Ag2Au7 (P-31m) was studied in r²SCAN, where its calculated energy gap equals 0.00 eV.

Within DD-r2SCANH with spin-orbit coupling, perovskite CaZrS3 is found to have a calculated energy gap of 2.17 eV.

Within G0W0 with spin-orbit coupling, Zn2TeS (Cm) is found to have a calculated energy gap of 2.33 eV. In experiments on ZnS0.5Te0.5 (alloy), the band gap is 2.36 eV.

Within HSE06, BiMg2VO6 (Cmcm) is found to have a calculated energy gap of 4.68 eV.

Pr6MoO12 (R-3) was studied in HSE06 (remark: 4f levels left out), where its calculated energy gap equals 3.46 eV.

Within DD-RSH-CAM, MgSi2O5 (Pbam) is found to have a calculated energy gap of 8.98 eV.

CuCrF6 (R-3) was studied in r²SCAN, where its calculated energy gap equals 0.37 eV.

LiHgI3 (Cmc21) was studied in HSE06+D3, where its calculated energy gap equals 2.69 eV.

Within HSE06, LaYO3 (Ibca) is found to have a calculated energy gap of 5.24 eV.

Within r2SCAN+rVV10, KAuS2 (P4/mbm) is found to have a calculated energy gap of 1.20 eV.

Be2SnGeP4 (I-4) was studied in r2SCANh, where its calculated energy gap equals 1.66 eV.

Within TASK, Ag2GeTeS2 (Cc) is found to have a calculated energy gap of 1.09 eV.

AgVOF4 (P21/c) was studied in HSE06+D3, where its calculated energy gap equals 3.65 eV.

Al5As3S3 (Cm) was studied in HSE06, where its calculated energy gap equals 2.35 eV.

CaTa2N4 (Cmcm) was studied in DD-r2SCANH with spin-orbit coupling, where its calculated energy gap equals 1.15 eV.

Within TASK, MgZnSn2As4 (I-4) is found to have a calculated energy gap of 1.18 eV.

Within r²SCAN, Ag3SbS4 (Pmn21) is found to have a calculated energy gap of 0.52 eV.

MgC2O4 (P21/c) was studied in HSE06, where its calculated energy gap equals 5.30 eV.

RbZnI3 (Cmc21) was studied in HSE06, where its calculated energy gap equals 4.06 eV.

Within HSE06, TiSn2O6 (P42/mnm) is found to have a calculated energy gap of 3.56 eV.

Within HSE06, Mn8H5 (P-3m1) is found to have a calculated energy gap of 0.00 eV.

Sr2NiWO6 (I4/m) was studied in HSE06, where its calculated energy gap equals 4.31 eV. Measurements on it find an optical gap of 3.17 eV (from a Tauc plot for direct transitions, at room temperature, by diffuse reflectance, on a powder).

Sr6CaSn(BO3)6 (R-3) was studied in HSE06, where its calculated energy gap equals 5.88 eV.

Ti2NbPd (P4/mmm) was studied in r²SCAN, where its calculated energy gap equals 0.00 eV.

Within HSE06, chalcopyrite LiGaTe2 (I-42d) is found to have a calculated energy gap of 2.53 eV. When it is measured, the band gap is 2.31 eV (chalcopyrite).

CaZr(BO3)2 (R-3) was studied in DD-r2SCANH with spin-orbit coupling, where its calculated energy gap equals 8.02 eV.

Within HSE06, Cd2Sn2SbP3 (C2) is found to have a calculated energy gap of 0.75 eV.

orthorhombic Sr2Si (Pnma) was studied in DD-r2SCANH with spin-orbit coupling, where its calculated energy gap equals 0.93 eV.

Tl2Ti2O5 (C2/m) was studied in HSE06, where its calculated energy gap equals 3.36 eV.

Within HSE06, AgPd3S4 (P42/m) is found to have a calculated energy gap of 0.00 eV.

MgZn7O8 (P3m1) was studied in DD-r2SCANH with spin-orbit coupling, where its calculated energy gap equals 3.81 eV.

Ag2HgGeTe2S2 (C2) was studied in HSE06+D3, where its calculated energy gap equals 0.93 eV.